{"compound": "CoPdPt6Si2Ge2", "space_group": "Pm", "system": "1 + 1 superlattice", "method": "HSE", "mean density of states in a window of roughly ±0.4 eV centred on E_F [states/eV per atom]": 0.203}
{"compound": "TiNbMoRu4Ag", "space_group": "P4/mmm", "system": "1 + 1 superlattice", "method": "BLYP", "mean density of states in a window of roughly ±0.4 eV centred on E_F [states/eV per atom]": 0.649}
{"compound": "Ba2CuO3", "space_group": "Immm", "method": "OFR2", "mean density of states in a window of roughly ±0.4 eV centred on E_F [states/eV per atom]": 0.124}
{"compound": "AlB2-type MgB2", "space_group": "P6/mmm", "method": "GGA-PBEsol", "mean density of states in a window of roughly ±0.4 eV centred on E_F [states/eV per atom]": 0.228}
{"compound": "NiSnBiSb", "space_group": "Pm", "system": "1 + 1 superlattice", "method": "GGA-PBEsol", "mean density of states in a window of roughly ±0.4 eV centred on E_F [states/eV per atom]": 0.575}
{"compound": "Au2In2Sn", "space_group": "P3m1", "method": "r²SCAN", "mean density of states in a window of roughly ±0.4 eV centred on E_F [states/eV per atom]": 0.398}
{"compound": "HfNbSi2C4", "space_group": "Pm", "system": "1 + 1 superlattice", "method": "HSE", "mean density of states in a window of roughly ±0.4 eV centred on E_F [states/eV per atom]": 0.205}
{"compound": "Ca4Pt4AlCd", "space_group": "Pmmn", "system": "2 + 2 superlattice", "method": "r²SCAN", "mean density of states in a window of roughly ±0.4 eV centred on E_F [states/eV per atom]": 0.397}
{"compound": "La2Y2GePTe2", "space_group": "Cmmm", "system": "1 + 1 superlattice", "method": "optB88-vdW", "mean density of states in a window of roughly ±0.4 eV centred on E_F [states/eV per atom]": 0.297}
{"compound": "IrRuO4", "space_group": "P2_1/c", "system": "1 + 1 superlattice", "method": "r²SCAN", "mean density of states in a window of roughly ±0.4 eV centred on E_F [states/eV per atom]": 0.555}
{"compound": "B35 FeGe", "method": "GGA-PBEsol", "mean density of states in a window of roughly ±0.4 eV centred on E_F [states/eV per atom]": 0.869, "near-E_F spin polarization [%]": -54.08, "maximum site-projected spin moment [μB]": 1.343, "experiment": "ordered moment = 1.6 μB (single crystal, for Fe, 4.2 K, single-crystal neutron diffraction)"}
{"compound": "SrLaCo", "space_group": "Cmcm", "method": "r²SCAN", "mean density of states in a window of roughly ±0.4 eV centred on E_F [states/eV per atom]": 1.246}